Calculated properties

Task: estimate the PBEsol result for HgCd2 (I4/mmm, No. 139).
Answer: average volume per atom 21.7 Å^3/atom

Q: What does HSE06+D3 give for AgGaSnSe4 (I-4, No. 82)?
A: The average volume per atom is 25.7 Å^3/atom.

Q: What does HSE06 give for Ga2AlAsTe3 (Cm, No. 8)?
A: The average volume per atom is 28.9 Å^3/atom.

Task: estimate the r2SCAN result for BaYCu10 (Pmmm).
Answer: average volume per atom 15.6 Å^3/atom

Q: What does r2SCAN give for YIn(PO4)2 (I-4m2, No. 119)?
A: The average volume per atom is 11.5 Å^3/atom.

Task: estimate the r2SCAN result for InAlP2 (P-4m2).
Answer: average volume per atom 23.0 Å^3/atom

Q: What does r2SCAN give for orthorhombic magnesium silicon nitride (Pna2_1, No. 33)?
A: The average volume per atom is 10.6 Å^3/atom.

Task: estimate the B3LYP result for MgBeGe2As4 (I-4).
Answer: average volume per atom 23.0 Å^3/atom

Task: estimate the r2SCAN result for ZnIn5O8 (F-43m, No. 216).
Answer: average volume per atom 13.5 Å^3/atom

Task: estimate the r2SCAN result for NiV2S4 (C2/m, No. 12).
Answer: average volume per atom 16.1 Å^3/atom

Task: estimate the r2SCAN+rVV10 result for BeGeAsP (Cc).
Answer: average volume per atom 18.4 Å^3/atom

Q: What does r2SCAN give for antifluorite sodium telluride?
A: The average volume per atom is 32.1 Å^3/atom.
In the lab, it shows a volume of 32.60 Å³/atom (diffraction).

Task: estimate the PBEsol result for Zr3Ni4As4 (Pm, No. 6).
Answer: average volume per atom 15.8 Å^3/atom

Task: estimate the r2SCAN result for platinum ditelluride (P-3m1, No. 164).
Answer: average volume per atom 26.0 Å^3/atom
When it is measured, the volume is 24.43 Å³/atom (diffraction).

Task: estimate the r2SCAN result for ordered Ga0.5Al0.5Te (P-6m2, No. 187).
Answer: average volume per atom 32.3 Å^3/atom

Task: estimate the r2SCAN result for Ti4MoC5 (P63/mmc).
Answer: average volume per atom 10.1 Å^3/atom

Q: What does r2SCAN give for Ba3Cr2Se6 (R-3c, No. 167)?
A: The average volume per atom is 27.1 Å^3/atom.

Task: estimate the r2SCAN+rVV10 result for AgRhS2 (R3m, No. 160).
Answer: average volume per atom 17.9 Å^3/atom

Task: estimate the r2SCAN result for Ag2In3 (P-3m1, No. 164).
Answer: average volume per atom 22.9 Å^3/atom

Q: What does r2SCAN+rVV10 give for Y3BeGe2 (Pnma, No. 62)?
A: The average volume per atom is 21.9 Å^3/atom.

Q: What does r2SCAN give for CdBe3S4 (R3m, No. 160)?
A: The average volume per atom is 16.8 Å^3/atom.

Task: estimate the r2SCAN result for HfGaGe (Cmcm, No. 63).
Answer: average volume per atom 17.7 Å^3/atom

Q: What does r2SCAN+rVV10 give for PdSbAs (P213)?
A: The average volume per atom is 20.4 Å^3/atom.

Q: What does r2SCAN+U give for RaCo2(PO4)2 (P-3, No. 147)?
A: The average volume per atom is 15.9 Å^3/atom.